Calculated properties

EAM (force field) predicts that FeCoNiPt [P4/mmm, #123] has a stiffness matrix element C44 of 102.2 GPa, a Voigt-Reuss-Hill Poisson ratio ν_VRH of 0.373, a longitudinal wave speed cL in a polycrystal of 4.345 km s⁻¹, a polycrystalline shear wave velocity of 1.956 km s⁻¹ and a θD^el of 288.0 K.

DFT-PBE gives defect chalcopyrite cadmium indium telluride a cell volume per atom of 37.5 Å^3/atom. Experimentally, it has a volume of 34.10 Å³/atom (diffraction).

DFT-PBEsol gives WCoGe [P3₁12, #151] a ΔHf of 0.16 eV/atom.

DFT (r2SCAN) predicts that Ti₃PdSi₄ [Pmmm, #47] (at p = 16 GPa) has a cell volume per atom of 13.1 Å^3/atom.

DFT (LDA) gives Pb3HfTi2O9 [Cmmm] (at 4 GPa) a cell volume per atom of 12.2 Å^3/atom.

DFT (r2SCAN) predicts that Mo3Ru3P2 [Pm] (at 6 GPa) has an average DOS within approximately ±0.2 eV of the Fermi level of 0.691 states/eV per atom.

TPSS gives InAlPAs [P3m1, #156] a cell volume per atom of 24.6 Å^3/atom.

MACE-MPA-0 (machine-learned potential) gives ScCdInO4 [Imma] (+1.5% uniaxial strain along [100]) a total energy per atom referenced to zero strain of 1.384 meV per atom and an applied uniaxial stress (σ > 0 for tension) of 2.106 GPa.

DFT-PBE predicts that Ni [Fm-3m] has a net spin moment of 0.65 μ_B/atom. When it is measured, the saturation moment per atom is 0.6 μB (bulk value).

DFT-PBEsol predicts that Si₆C₄SnGe [P1, #1] (+0.5% (001) biaxial strain) (remark: doubtful: it relaxed to a cell whose proportions differ from the given one's by over 8%) has a cell volume per atom of 13.6 Å^3/atom.

PET-OMat-S (machine-learned potential) gives a sheet of HfTaSe4 (+3% biaxial strain in its plane) a minimum optical phonon frequency ω_min at the Γ point (imaginary modes negative) of 61.07 cm-1.

DFT-PBEsol gives a two-dimensional crystal of BiSbSe₃ (ε_biax = +2.4% in plane) an average electron effective mass of 0.10 m_0.

DFT (r2SCAN) predicts that Cd₂Pb [P6₃/mmc, #194] (at p = 6 GPa) has an average DOS within approximately ±0.2 eV of the Fermi level of 0.396 states/eV per atom.

DFT (LDA) predicts that PbSi₇ [Amm2, #38] has a minimum optical phonon frequency ω_min at the Γ point (imaginary modes negative) of 48.59 cm-1.

DFT-PBEsol predicts that CaTaO3 [Pm-3m] has a cell volume per atom of 12.7 Å^3/atom.

DFT (LDA) gives B₂CS [R3m, #160] (at p = 1.5 GPa) an average electron effective mass of 0.37 m_0.